First-principles data

| Compound | Space group | System | Method | Remark | Mean atomic volume [Å^3/atom] | measured |
|---|---|---|---|---|---|---|
| Pb2SSe | Pmn21 | - | LDA | - | 25.8 | - |
| bismuth oxyselenide (Bi2O2Se) | I4/mmm | -2.4% uniaxial strain along [100] | r²SCAN | - | 18.5 | unstrained Bi2O2Se (I4/mmm): volume 18.49 Å³/atom (diffraction) |
| P3Se3O2 | I4/mmm | - | r2SCAN+D3(BJ) | - | 16.0 | - |
| Ni3Cd | Pmm2 | - | LDA | - | 12.0 | - |
| Ba3SrFe2Se9 | P3m1 | at 1.5 GPa | PET-OMat-S (machine-learned potential) | not the ground state | 28.7 | - |
| 15R-zinc sulfide | - | - | Stillinger-Weber (force field) | - | 19.7 | volume 19.85 Å³/atom (15-layer polytype, diffraction) |
| Sc3Pt2Ga | Immm | - | r²SCAN | - | 18.8 | - |
| Zn3Al2S5Se | R3 | +2% biaxial strain in the (0001) plane | PBEsol | - | 21.4 | - |
| CsSbTe2 | R3m | - | HSE06 | - | 39.4 | - |
| Ba5Ga5Cd | P-6m2 | - | PET-OMAD-S (machine-learned potential) | - | 30.1 | - |
| SrMg2V2O8 | R3m | - | HSE06 | - | 12.5 | - |
| CuCdGaS3 | Cm | - | r2SCAN+D3(BJ) | - | 20.3 | - |